First-principles data

- In7GeV8O28 [No. 1]: r2SCAN+U largest atomic moment 1.31 μB, magnetisation 0.00 T, lead of parallel spins over the best other order -7 meV per magnetic atom
- MnVO4 [No. 15]: r2SCAN+U largest atomic moment 3.32 μB, magnetisation 0.00 T, lead of parallel spins over the best other order -2 meV per magnetic atom
- Sr3GdAl8 [No. 160]: r2SCAN+rVV10 (remark: the magnetic order is undecided) largest atomic moment 7.28 μB, magnetisation 0.00 T, size of the spin polarisation at Fermi level 0.00 %, lead of parallel spins over the best other order -3 meV per magnetic atom
- V3MoO6 [No. 206]: r2SCAN+U (remark: the magnetic order is undecided) largest atomic moment 1.72 μB, magnetisation 0.16 T, lead of parallel spins over the best other order -15 meV per magnetic atom
- SrCO [No. 107]: DFT (r2SCAN) largest atomic moment 0.30 μB, magnetisation 0.00 T, lead of parallel spins over the best other order -82.8 meV per magnetic atom
- ZrV2N [No. 129]: DFT (r2SCAN) largest atomic moment 1.30 μB, magnetisation 0.00 T, size of the spin polarisation at Fermi level 0.00 %
- AlVO3 [No. 148]: r2SCAN+rVV10 (remark: the magnetic order is undecided) largest atomic moment 1.45 μB, magnetisation 0.00 T
- Fe9Ir3B4 [No. 6]: DFT (r2SCAN) largest atomic moment 2.78 μB, magnetisation 1.67 T, size of the spin polarisation at Fermi level 51 %, lead of parallel spins over the best other order 19 meV per magnetic atom
- Zr7V(P2O7)8 [P-1]: PBE0 (remark: the magnetic order is undecided) largest atomic moment 0.80 μB, magnetisation 0.01 T
- Sr3Fe2O5 [No. 71]: r2SCAN+U largest atomic moment 3.37 μB, magnetisation 0.00 T, lead of parallel spins over the best other order -105 meV per magnetic atom [experiment: ordered moment 2.76 μB (for Fe, at 1.4 K, by neutron diffraction, on a powder)]
- ScMn6GaGe5 [No. 187]: DFT (r2SCAN) largest atomic moment 2.54 μB, magnetisation 0.00 T, size of the spin polarisation at Fermi level 0.00 %, lead of parallel spins over the best other order -10 meV per magnetic atom
- Nd2InTe [No. 225]: DFT (r2SCAN) (remark: 4f moments left out; the magnetic order is undecided) largest atomic moment 0.10 μB, magnetisation 0.01 T, size of the spin polarisation at Fermi level 5 %, lead of parallel spins over the best other order 2 meV per magnetic atom
- Li2CoSnO4 [No. 10]: hybrid DFT (HSE06) largest atomic moment 2.62 μB, magnetisation 0.00 T, lead of parallel spins over the best other order -2 meV per magnetic atom
- Ca5Pb2VBr16 [No. 8]: HSEsol (remark: the magnetic order is undecided) largest atomic moment 2.58 μB, magnetisation 0.04 T, lead of parallel spins over the best other order -1 meV per magnetic atom
- Mg3Mn5O4(BO3)4 [No. 1]: r2SCAN+U (remark: the magnetic order is undecided) largest atomic moment 4.08 μB, magnetisation 0.21 T, lead of parallel spins over the best other order -23 meV per magnetic atom
- V3Sb4 [No. 12]: DFT (r2SCAN) largest atomic moment 2.08 μB, magnetisation 0.00 T, size of the spin polarisation at Fermi level 0.00 %